Calculated properties

According to HSE06+D3, C$_4$OS$_5$ (Pc) (P = 8 GPa) has a lattice constant a of 3.520 Å, a lattice constant b of 9.781 Å, a lattice constant c of 8.197 Å, a density of 2.683 g/cm³, a mean distance to the nearest neighbour of 1.518 Å and a shortest distance from C to its first shell of neighbours of 1.212 Å. Experimentally, C4OS5 (Pc) has a = 3.964, b = 11.021 Å (single crystal, 294 K, single-crystal X-ray diffraction, on the paper's own axes).
According to r²SCAN, Nb$_3$Si$_2$ (P4/mbm) (-3% (110) biaxial strain) has a lattice constant a of 6.701 Å, a lattice constant c of 3.398 Å, a density of 7.298 g/cm³, a mean distance to the nearest neighbour of 2.503 Å, a shortest distance from Si to its first shell of neighbours of 2.344 Å and a longest distance from Si to its first shell of neighbours of 2.682 Å.
At the r2SCAN+D3(BJ) level, ZrMo2S8 (P-3m1) shows a lattice constant a of 7.216 Å, a lattice constant c of 6.126 Å, a density of 3.243 g/cm³ and a mean distance to the nearest neighbour of 2.199 Å.
According to PBE+U, Cs$_2$Co$_2$Si$_2$O$_7$ (Pnn2) has a lattice constant a of 5.564 Å, a lattice constant b of 8.842 Å and a lattice constant c of 9.921 Å.
According to r2SCAN+D3(BJ), MoSeTe (P1) has a lattice constant a of 6.757 Å, a lattice constant b of 7.002 Å, a lattice constant c of 7.552 Å, a density of 7.097 g/cm³, a mean distance to the nearest neighbour of 2.601 Å and a shortest distance from Mo to another atom of 2.502 Å.
According to r²SCAN, InYS$_2$ (Cmme) has a lattice constant a of 6.979 Å, a lattice constant b of 14.89 Å, a lattice constant c of 3.504 Å, a density of 4.886 g/cm³ and a mean distance to the nearest neighbour of 2.914 Å.
At the r2SCAN+D3(BJ) level, MoReS$_4$ (P$\bar{3}$m1) shows a lattice constant a of 3.188 Å, a lattice constant c of 24.23 Å, a density of 6.392 g/cm³, a mean distance to the nearest neighbour of 2.394 Å, a shortest distance from Re to its first shell of neighbours of 2.377 Å and a longest distance from Re to its first shell of neighbours of 2.395 Å.
At the HSE level, wurtzite-derived Zn$_2$PN$_3$ (-1.2% uniaxial deformation along [100]) shows a lattice constant a of 9.249 Å, a lattice constant b of 5.485 Å, a lattice constant c of 4.932 Å, a density of 5.410 g/cm³, a mean distance to the nearest neighbour of 1.750 Å and a shortest distance from P to its first shell of neighbours of 1.604 Å. As measured, Zn2PN3 (Cmc21) has a = 9.378, b = 5.477, c = 4.924 Å (powder X-ray diffraction, on the paper's own axes).
According to r2SCAN+D3(BJ), monoclinic vanadium(IV) telluride (+2% (010) biaxial strain) has a lattice constant a of 14.59 Å, a lattice constant b of 3.548 Å, a lattice constant c of 9.309 Å, a density of 6.771 g/cm³, a mean distance to the nearest neighbour of 2.626 Å and a shortest distance from V to its first shell of neighbours of 2.556 Å.
At the r²SCAN level, Ag$_{12}$Sn$_2$BiSb (I4/mmm) shows a lattice constant a of 6.084 Å, a lattice constant c of 16.72 Å, a density of 9.992 g/cm³ and a mean distance to the nearest neighbour of 2.969 Å.
According to r²SCAN, Li$_2$ZnSi (F$\bar{4}$3m) has a lattice constant a of 6.002 Å, a density of 3.298 g/cm³ and a mean distance to the nearest neighbour of 2.599 Å.
According to r²SCAN, Pd3Cu7 (C2/m) (+1.2% uniaxial strain along [001]) has a lattice constant a of 13.31 Å, a lattice constant b of 3.705 Å, a lattice constant c of 5.261 Å, a density of 10.05 g/cm³, a mean distance to the nearest neighbour of 2.565 Å and a shortest distance from Cu to its first shell of neighbours of 2.551 Å.